cubic Al1 Ca2 Nb1 O6 (Fm-3m)
functional: revTPSS
heat of formation: -2.94 eV per atom

monoclinic Co2 Fe3 Ni7 (C2), +2% biaxial strain in the (001) plane, other dimensions held
functional: HSE06
computed band gap E_g: 0.00 eV

tetragonal Fe1 Ni3 (I4/mmm)
functional: OFR2
atomic volume: 10.6 Å³ per atom
expt.: Fe1 Ni3 (Pm-3m): volume 11.14 Å³/atom (diffraction)

tetragonal Al2 Cu2 Ir1 Ni2 Pt1 (P-4m2)
functional: HSE06
remark: doubtful: it includes the strain energy of another functional's geometry
heat of formation: -0.44 eV per atom